Compound, Space group, Case, Theory, Remark, Result, measured
VScGe₄(110) surface, F222, 8.7 Å thick film, SevenNet-0 (machine-learned potential), -, surface energy σ 0.80 J/m^2, -
W₂S₃O₃, Fmmm, -, r2SCAN, -, D(E) averaged from about 0.4 eV below to about 0.4 eV above EF 0.273 states/eV per atom, -
GaS, R-3m, "Sn substituting for Ga, 1 in 14", LDA, doubtful, total spin magnetic moment of the cell 0.397 Bohr magnetons; largest local magnetic moment (spin contribution) 0.086 Bohr magnetons, -
GaAl3O6, R3, -, SevenNet-l3i5 (machine-learned potential), -, average volume per atom 9.1 Å³/atom, -
YOI, P4/nmm, "2D form, 1 monolayer", vdW-DF-C09, -, ionization potential 6.30 eV, -
ZnHg₂Te₃(010) surface, Imm2, 6.9 Å thick film, HSEsol, -, EA 3.87 eV, -
WSnHfGeO₈, Imm2, -, SevenNet-l3i5 (machine-learned potential), -, arithmetic mean of the Voigt and Reuss shear moduli 71.87 GPa; isotropic Young's modulus in the Voigt–Reuss–Hill (VRH) scheme 192.4 GPa; highest phonon frequency at q = 0 for the cell used in the calculation 761.5 1/cm; ΔE_mix vs. Immm HfSn₂GeO₈ and Immm HfW₂GeO₈ 6.405 meV atom⁻¹, -
Al₂InP₂As(112̄0) surface, P3m1, 10.0 Å thick film, r2SCAN, -, ionization potential 5.68 eV, -
FeMgF₄(010) surface, Cmmm, 10.2 Å thick film, WC, -, work function 4.32 eV, -
VOCl, Pmmn, -, HSE06, -, largest local magnetic moment (spin contribution) 1.875 Bohr magnetons, "ordered moment 1.3 μB (for V, 2 K, neutron powder diffraction)"
WSeTe, P3̄m1, "2D form, 3-layer", PBE+D3(BJ), -, electron effective mass m* 0.51 m0, -
GaIn₃O₆, R3, -, PBE, -, average volume per atom 12.4 Å³/atom, -